## Ti<sub>3</sub>Se<sub>2</sub>S<sub>4</sub> (C2/m)
HSE06+D3(BJ) results
G<sub>VRH</sub>: 39.01 GPa
Hill-averaged Young's modulus: 92.35 GPa
maximum zone-centre vibrational frequency of the computational cell: 397.6 cm⁻¹
formation energy referenced to the P-3m1 phases of TiSe<sub>2</sub> and TiS<sub>2</sub>: 3.596 meV atom⁻¹
isotropic Poisson ratio (VRH): 0.184

## CdBe<sub>3</sub>S<sub>2</sub>Te<sub>2</sub> (Pm)
PBEsol results
B<sub>0</sub>: 65 GPa

## TaHfWMo (F-43m), lattice fixed to that of TaNbWMo
AM05 results
near-Fermi-level density of states (DOS, window half-width ≈ 0.2 eV): 1.046 states/eV per atom
Fermi-surface average of v<sub>F</sub>: 5.955 10⁵ m/s

## RbAu (Fm-3m)
LDA results
average volume per atom: 35.7 A^3/atom
lab value: RbAu (Pm-3m): volume 34.41 Å³/atom (293 K, diffraction)

## TiIrBi (F-43m)
HSE06 results
lowest zone-center optical phonon frequency (negative if imaginary): 170.2 cm⁻¹

## AgGaP<sub>2</sub>Se<sub>5</sub>S (P1)
r²SCAN+D3(BJ) results
average volume per atom: 23.1 A^3/atom

## RbKZn<sub>2</sub>As<sub>2</sub> (P-3m1)
LDA results
hole effective mass (harmonic mean over directions): 0.095 m0

## Al3BP4 (P63mc)
HSE06 results
calculated E<sub>g</sub>: 1.73 eV